1. tetragonal In2GaAlAs4 (I-42m): DFT (PBEsol) average volume per atom 25.3 Å^3/atom
2. A15 Mo3Al (Pm-3n): DFT (r2SCAN) average volume per atom 15.1 Å^3/atom
3. tetragonal ZrMoN (P4/nmm): DFT (r2SCAN) average volume per atom 13.5 Å^3/atom
4. SrZnO2 (R-3m), +1% biaxial strain in the (10-10) plane: SevenNet-0 (machine-learned potential) average volume per atom 19.9 Å^3/atom; vs measured: unstrained SrZnO2 (Pnma): volume = 13.90 Å³/atom (diffraction)
5. Mg5Se2Te3 (I-4m2), +1.6% uniaxial strain along [001]: optB88-vdW average volume per atom 30.9 Å^3/atom
6. cubic TiRh7 (Fm-3m): optB86b-vdW average volume per atom 13.8 Å^3/atom
7. orthorhombic B4P3Sb (Amm2), +0.75% uniaxial strain along [100]: DFT (PBEsol) average volume per atom 13.1 Å^3/atom
8. trigonal Hf2SnSSe5 (P3m1): rVV10 average volume per atom 25.8 Å^3/atom
9. monoclinic Ca2AgAuP2 (C2/m): DFT (LDA) average volume per atom 19.7 Å^3/atom
10. Ta3Au2 (I4/mmm): DFT (r2SCAN) average volume per atom 17.6 Å^3/atom
11. V5S4 (I4/m): r2SCAN+rVV10 average volume per atom 13.9 Å^3/atom; vs measured: volume = 14.47 Å³/atom (diffraction)
12. rhombohedral Bi2S2Se (R3m): rev-vdW-DF2 average volume per atom 27.0 Å^3/atom